First-principles data

compound & space group & system & functional & remark & highest phonon wavenumber at q = 0 (without LO–TO splitting) [1/cm] & measured \\
\hline
Sc2HfAlN & P4/mmm & - & PBEsol & without LO-TO splitting & 572 & - \\
In4P2AsSb & P3m1 & -2% biaxial strain in the (0001) plane & r2SCAN & without LO-TO splitting & 326 & - \\
V2Ni3 & I4/mmm & - & HSE06 & without LO-TO splitting & 309 & - \\
Sc3Al2GaN6 & P3m1 & - & r2SCAN & without LO-TO splitting & 797 & - \\
Sr4AsP11 & P1 & - & r2SCAN & without LO-TO splitting & 472 & - \\
Ta3Ag & Pm-3n & - & PBEsol & without LO-TO splitting & 220 & - \\
Ti3In2Al & P4/mmm & - & HSE06 & without LO-TO splitting & 317 & - \\
HfPt2Au & I4/mmm & -1% (001) biaxial strain & HSE06 & without LO-TO splitting & 156 & - \\
TiRu4 & I4/m & - & PET-MAD-S 1.6 (machine-learned potential) & without LO-TO splitting & 234 & - \\
rhombohedral MoS2 & - & - & rev-vdW-DF2 & without LO-TO splitting & 457 & MoS2 (P63/mmc): highest zone-centre phonon = 470 cm⁻¹ (300 K, infrared reflectivity) \\
CaO2 & C2/c & +3% [010] uniaxial strain & PBEsol & without LO-TO splitting & 886 & - \\
Cs2NaFeCl6 double perovskite & Fm-3m & - & PBEsol & without LO-TO splitting & 284 & highest zone-centre phonon = 299.7 cm⁻¹ (single crystal, 110 K, polarised Raman scattering) \\